First-principles data

formula, symmetry, case, theory, remark, result, experiment
YLuAl2O6, P-3m1, "+2% biaxial strain in the (10-10) plane, other dimensions held", GGA-PBEsol, -, me* 0.37 m_0, -
tetragonal ordered Si0.5Ge0.25Sn0.25, "P-4m2, no. 115", +1.6% strain applied along the [110] axis, GFN1-xTB (tight binding), -, "energy relative to the unstrained structure 1.218 meV/atom; uniaxial stress (+ tensile, − compressive) 1.035 GPa", -
orthorhombic ordered GeS0.5Se0.5, "Pmn2_1, no. 31", at p = 4.5 GPa, PBE0@PBE, -, calculated energy gap 1.78 eV, "GeS0.5Se0.5 (alloy, Pnma) at ambient pressure: band gap 1.38 eV (polarised absorption and photoreflectance)"
tetragonal AlCd3, "P4/mmm, no. 123", -, GGA-PBEsol, doubtful, average band velocity magnitude at EF 10.12 10⁵ m/s, -
tetragonal CuNaO, "I4/mmm, no. 139", "-4.5% (100) biaxial strain, out-of-plane dimension fixed", PBEsol+U, doubtful, direction-averaged hole mass mh (harmonic mean) 4.059 m_0, -
SrMg2P2, P-3m1, -, GGA-PBE, without LO-TO splitting, top zone-centre optical mode 302 cm-1, -
MoTe2, -, two-dimensional crystal, revPBE+SOC, without LO-TO splitting, top zone-centre optical mode 279 cm-1, -
cubic Cl2Ni, "Fm-3m, no. 225", at p = 3 GPa, rev-vdW-DF2, -, net magnetization 0.67 μ_B/atom, -
orthorhombic ordered LiCl0.75Br0.25, "Cmmm, no. 65", -, GGA-PBE, without LO-TO splitting, top zone-centre optical mode 396 cm-1, -
tetragonal ordered GaP0.4As0.6, "I-4m2, no. 119", "biaxial ε∥ = -1.6%, (001) plane", MACE-MPA-0 (machine-learned potential), -, volume 22.1 Å3/atom, -
rhombohedral AlCl12K4Ta, "R-3m, no. 166", "biaxial ε∥ = +2.4%, (10-10) plane", GGA-PBEsol, -, unit cell dimension a 6.881 angstrom; length of lattice vector c 35.37 angstrom; D_calc 2.665 g/cm^3; average nearest-neighbor distance ⟨dNN⟩ 2.510 angstrom; d_min(K–first shell) 3.050 angstrom; maximum distance from K to its first-shell neighbors 3.561 angstrom, -
rutile SnO2, P42/mnm, -, rigid-ion Morse (force field), -, volume 12.0 Å3/atom, volume 11.92 Å³/atom (diffraction)